Computed values

formula & symmetry & case & method & remark & result & expt. \\
\hline
CdZn3S4 & I-42m & - & MS2 & - & calculated minimum vertical band gap 2.108 eV & Cd0.25Zn0.75S (alloy, P63mc): band gap = 3.2 eV (film, optical absorption) \\
Mn2Pt3Zn & P-3m1 & - & PBEsol & not the ground state & electronic DOS in a window of about ±0.4 eV centered on the Fermi energy 0.533 states/eV per atom; spin polarization around the Fermi energy -26.90 %; largest atomic spin magnetic moment 3.772 Bohr magnetons & - \\
CoNiCu4Al4 intermetallic & Cm & ε_[001] = +0.5%, uniaxial & PBEsol & - & electronic DOS in a window of about ±0.2 eV centered on the Fermi energy 0.536 states/eV per atom; strain energy per atom 0.106 meV atom⁻¹; σ (uniaxial, tension positive) 0.666 GPa & - \\
CsPdO6Br & P312 & on the lattice of CsPdO6I & PBEsol & - & modulus of rigidity (Hill average) 23.85 GPa; VRH-averaged elastic modulus E 59.96 GPa; C11 128.4 GPa; C12 44.77 GPa; C13 9.75 GPa & - \\
Zr2Ta2NbCo & C2/m & +2% uniaxial strain along [001], other dimensions held & r²SCAN & - & electronic DOS in a window of about ±0.2 eV centered on the Fermi energy 0.658 states/eV per atom; strain energy per atom 5.532 meV atom⁻¹; σ (uniaxial, tension positive) 4.831 GPa & - \\
tungsten diarsenide (WAs2) & C2/m & +1.6% biaxial strain parallel to (001) & HSE06 & - & calculated E_g 0.00 eV & - \\
BaRhSO6 & P312 & +0.75% shear strain between [0001] and [11-20] & PBEsol & - & electronic DOS in a window of about ±0.2 eV centered on the Fermi energy 0.542 states/eV per atom; spin polarization around the Fermi energy -53.87 %; largest atomic spin magnetic moment 0.496 Bohr magnetons; strain energy per atom 0.085 meV atom⁻¹; shearing stress (τ) 0.263 GPa & - \\
wurtzite cadmium sulfide & P63mc & - & sX-LDA & - & calculated minimum vertical band gap 1.765 eV & band gap = 2.4 eV (greenockite) \\